Calculated properties

Compound, Symmetry, System, Method, Remark, Result, experimental value
Sn4SiC3, Pmm2, -, rVV10, -, mean density of states in a window of roughly ±0.2 eV centred on E_F 0.375 states/eV per atom, -
perovskite BaS3Zr, "Pnma, No. 62", under biaxial strain of +3% in the (100) plane, r²SCAN, -, first-shell Ba bond distance (max.) 3.447 angstrom; out-of-plane strain ε_⊥ for the (100) orientation -3.439 %, -
Fe2PtPd, I4/mmm, -, PET-OMat-S (machine-learned potential), -, Voigt–Reuss–Hill shear modulus 83.82 GPa; Young's modulus (Voigt–Reuss–Hill average) 215.1 GPa; elastic stiffness constant C11 224.8 GPa; elastic stiffness constant C12 124.5 GPa; elastic stiffness constant C13 131.1 GPa; elastic stiffness constant C33 271.0 GPa, -
Ba2BiO6Ta, "R-3, No. 148", "ε_biax = -3% in the (0001) plane, all other strains zero", r²SCAN, -, hole effective mass (harmonic mean over directions) 0.387 m0, -
LiO8RbTi4, "F-43m, No. 216", -, RPBE, doubtful: it includes the strain energy of another functional's geometry, formation enthalpy -2.53 eV/atom, -
BiKO2, "R-3m, No. 166", -, HSE06+D3(BJ)-ATM, -, theoretical minimum vertical band gap 2.780 eV, -
NbO5V, "Cm, No. 8", under biaxial strain of -1.2% in the (001) plane, GGA-PBEsol, -, energy relative to the unstrained structure 4.215 meV atom⁻¹; mean in-plane stress (negative in compression) -4.084 GPa, -
AsHgNSi, "P3m1, No. 156", -, GGA-PBE, without LO-TO splitting, ω_max(Γ) 877 cm-1, -
Heusler TiFe2Sn, Fm-3m, -1% biaxial strain in the (001) plane, PET-OMAD-S (machine-learned potential), -, mean atomic volume 13.1 Å³ per atom, unstrained TiFe2Sn (Fm-3m): volume = 13.96 Å³/atom (diffraction)
Ba3O9SnTi2, "P4/mmm, No. 123", -, PBE+U, -, mean atomic volume 13.8 Å³ per atom, -
Sb2SSeI2, -, "sheet, -3% biaxial strain in its plane", PBE+D3, -, electron affinity (EA) 4.29 eV, -
B1 HfN, -, "-3% strain along the [001] axis, no transverse cell relaxation", GGA-PBE, -, mean density of states in a window of roughly ±0.2 eV centred on E_F 0.293 states/eV per atom; average electron speed at the Fermi level 11.00 10⁵ m/s; applied uniaxial stress (σ > 0 for tension) -20.54 GPa, -
wurtzite FH4N, -, "ε_biax = +1% in the (0001) plane, all other strains zero", HSE06@PBE, -, theoretical minimum vertical band gap 8.434 eV, -
CaO3Ru, "I4/mcm, No. 140", -, HSE06, -, theoretical bandgap 0.00 eV, "CaO3Ru (Pnma): band gap = 0 eV (a metal, no gap)"
Fe2Y, "Fd-3m, No. 227", -, RPBE, doubtful: it includes the strain energy of another functional's geometry, formation enthalpy -0.02 eV/atom, -
Cd3ZnS3Se, R3m, "+2.4% biaxial strain in the (10-10) plane, other dimensions held", GGA-PBEsol, -, theoretical minimum vertical band gap 0.830 eV, -
Cl8Hf3Na2, "R3m, No. 160", -, GGA-PBEsol, -, hole effective mass (harmonic mean over directions) 1.573 m0, -
PbPdRuZn, "P4mm, No. 99", under biaxial strain of -1.6% in the (001) plane, GGA-PBEsol, without LO-TO splitting, ω_max(Γ) 191 cm-1, -
LiSbS2, I41/amd, at 4 GPa, LDA, doubtful: it includes the strain energy of another functional's geometry, enthalpy relative to the Pmmm phase -329.1 meV atom⁻¹, -
CaHfO6PbTi, "Pm, No. 6", at 3 GPa, WC, "doubtful: the cells may differ in a second way, such as a distortion that only some of them made, so their differences needn't come from the stated change", electron effective mass m* 1.36 m0, -
NaTi2CP, P4mm, -, MACE-MPA-0 (machine-learned potential), -, mean atomic volume 19.3 Å³ per atom, -
Na3PaF8, I4/mmm, "+2.4% uniaxial strain along [001], other dimensions held", GGA-PBEsol, doubtful, hole effective mass (harmonic mean over directions) 3.106 m0, -
CoRu, "P3m1, No. 156", -0.8% axial strain in the [0001] direction, MACE-MPA-0 (machine-learned potential), -, mean atomic volume 12.5 Å³ per atom, -
As3SbSeTe5, Cm, -, HSE06@PBE, -, theoretical minimum vertical band gap 0.570 eV, -
ordered Ba0.5Ca0.5Ga2, "Pmmm, No. 47", -, MACE-MPA-0 (machine-learned potential), -, formation enthalpy -0.47 eV/atom, -
NVZr2, "P6_3/mmc, No. 194", at the lattice parameters of Zr2AlN, GGA-PBE, -, mean density of states in a window of roughly ±0.2 eV centred on E_F 0.918 states/eV per atom; DOS spin polarization near E_F 26.81 %; largest on-site spin moment 1.371 Bohr magnetons, -
ordered Ta0.2Nb0.8N, "Cm, No. 8", -3% axial strain in the [001] direction, rSCAN, -, mean density of states in a window of roughly ±0.2 eV centred on E_F 0.081 states/eV per atom, -
MnP-type PdSi, Pnma, +1.5% biaxial strain in the (010) plane, GGA-PBEsol, -, mean atomic volume 14.6 Å³ per atom, unstrained PdSi (Pnma): volume = 14.65 Å³/atom (diffraction)
HfSSe, -, "sheet, uniaxial strain of -0.8% parallel to the shortest primitive vector", GGA-PBE, -, E_vac − E_VBM 5.60 eV, -
Al3As4B, "P-43m, No. 215", -, r²SCAN+D4, -, bulk modulus 87 GPa, -
CoCuGaSb, "Pmc2_1, No. 26", under biaxial strain of +2% in the (001) plane, GGA-PBEsol, -, mean atomic volume 15.4 Å³ per atom, -
MgSTe5Zn5, "P3m1, No. 156", -, LDA, -, formation enthalpy -0.41 eV/atom, -